Computed values

Formula; Space group; System; Method; Result; lab value
SrCu; Cmcm; wavelength: 555, thickness: 10; DFT (PBEsol); "lowest of the three principal plasma energies 3.53 eV; ratio of the second-largest to the largest principal plasma energy 0.81; power reflection coefficient at 555 nm 62 %; localized surface plasmon resonance quality factor −ε_1/ε_2 at 555 nm 1.01; color coordinate L* 83; CIELAB a* 0.00"; -
vanadium dihydride; I4/mmm, tetragonal; -; r2SCAN meta-GGA; "mass density 4.44 g/cc; decomposition energy (negative if stable) -121 meV atom⁻¹; E_coh 3.40 eV atom⁻¹; electronic DOS g(E_F) 0.41 per eV per atom"; VH2 (Fm-3m): density = 4.51 g/cm³, cohesive energy = 3.42 eV per atom
Al2 O7 Pb2 Sr2; P-3m1, trigonal; -; HSE06 hybrid DFT; net magnetization 0.00 μB/atom; -
Ag3 S8; R-3, rhombohedral; -; r2SCAN meta-GGA; "decomposition energy (negative if stable) 93 meV atom⁻¹; electronic DOS g(E_F) 0.68 per eV per atom"; -
Ca1 In3 Pd4; Im-3m, cubic; -; DFT (PBE); net magnetization 0.00 μB/atom; -
Ba1 Cs1 I3; Pnma, orthorhombic; temperature: 300; Boltzmann equation in PET-MAD, on a structure that the potential relaxed and DFT didn't; "proportion of lattice thermal conductivity due to interband phonon tunnelling at 300 K (Boltzmann transport, machine-learned interatomic potential) 29 %; τ_4ph⁻¹/τ_tot⁻¹ for heat-carrying phonons at T = 300 K (machine-learned potential, Boltzmann equation) 11 %; phonon mean free path at 50% cumulative lattice thermal conductivity at 300 K (BTE, machine-learning potential) 7.4 nm"; -
Cd3 Ga4 Mo1 O12; Ia-3, cubic; -; HSE06 hybrid DFT; calculated band-gap energy 2.90 eV; -
Ag1 Hf2 Re1; P4/mmm, tetragonal; -; r2SCAN meta-GGA; ΔH_f -0.25 eV atom⁻¹; -
Ba1 Cl4 Cs2; I-42d, tetragonal; -; r2SCAN+rVV10; average volume per atom 33.5 Å³/atom; -
AsPO4; Cc; -; HSE06, on the structure from r2SCAN, of the electrons alone, at long wavelengths; "refractive index n (HSE06) 1.766; birefringence Δn calculated with HSE06 0.195"; -
H3 Hf1 Ti1; Cmme, orthorhombic; -; DFT (PBEsol); ΔH_f -0.52 eV atom⁻¹; -
thortveitite-type magnesium diphosphate; -; -; r2SCAN meta-GGA; electron band mass 0.48 m₀; -
montroydite (mercury(II) oxide); -; -; r2SCAN meta-GGA; electron band mass 1.23 m₀; -
Rb2MgSiO4; I-4; -; r2SCAN, of the electrons alone, at long wavelengths; "index of refraction (n) 1.622; optical birefringence 0.007"; -
As1 Li1 Sc1; Pnma, orthorhombic; -; r2SCAN meta-GGA; "largest local moment 0.44 μ_B; saturation magnetic polarisation J_s 0.19 T; absolute spin polarisation at the Fermi level 27 %; min(E_non-FM) − E_FM 15 meV per magnetic atom"; -
Ga1 In1 S3; Cmc21, orthorhombic; -; r2SCAN+rVV10; calculated lowest direct bandgap 2.38 eV; Ga1 In1 S3 (P61): band gap = 2.73 eV (imaging spectroscopic ellipsometry)